Calculated properties

| Formula | Symmetry | Case | Functional | Remark | Result | expt. |
|---|---|---|---|---|---|---|
| Sn$_3$Au$_2$ | R$\bar{3}$c | - | r²SCAN-L | doubtful: it includes the strain energy of another functional's geometry | formation energy -0.02 eV/atom | - |
| chalcopyrite CuInSe2 | I-42d | Hf substituting for In, 1 in 8 | DFT-HSE06 | doubtful: it includes the strain energy of another functional's geometry | substitution energy E$_{sub}$ -0.11 eV | - |
| Ru5Ir6Co | Immm | - | DFT-r2SCAN | - | net magnetization 0.19 μB/atom | - |
| Pd$_3$Pt$_2$Fe$_4$ | C2/m | (100) surface, 16.0 Å film | DFT-PBEsol | - | net magnetization 1.54 μB/atom | - |
| FeMn$_2$As | F$\bar{4}$3m | (110) surface, 6.0 Å film | HISS | - | calculated bandgap energy 0.00 eV | - |
| ZrSc$_2$S$_3$ | P6$_3$/mmc | neutral missing scandium atom (v$_{Sc}$), 36-atom cell | HISS | - | density of states within about 0.4 eV of the Fermi energy 0.329 states/eV per atom | - |
| Hf6In2N | P-3m1 | (0001) surface, 5.1 Å film | DFT (LDA) | doubtful: it includes the strain energy of another functional's geometry | surface energy γ 1.92 J m-2 | - |
| ordered ZrS$_{0.5}$Se$_{1.5}$ | Pmn2$_1$ | 2D slab, 2 layers | PET-MAD-S 1.6+D3(BJ) (machine-learned potential) | - | cleavage energy E$_{cl}$ 0.33 J m-2 | - |
| Ta3MoN4 | P2/m | As substituting for N (next to 1 Mo and 5 Ta), 1 in 16 | DFT-HSE06 | doubtful: it includes the strain energy of another functional's geometry | substitution energy E$_{sub}$ 4.48 eV | - |
| GaAg$_2$S$_3$ | Cc | (010) surface, 17.9 Å film | DFT-PBEsol | - | surface energy γ 0.47 J m-2 | - |
| Ca2CoC2N2 | Ibam | Al substituting for Co, 1 in 4 | DFT-r2SCAN | - | density of states within about 0.4 eV of the Fermi energy 0.256 states/eV per atom | - |
| CoSe$_2$ | Fd$\bar{3}$m | - | DFT-PBEsol | - | volume per atom 18.2 Å³/atom | CoSe2 (Pa-3): volume 16.76 Å³/atom (diffraction) |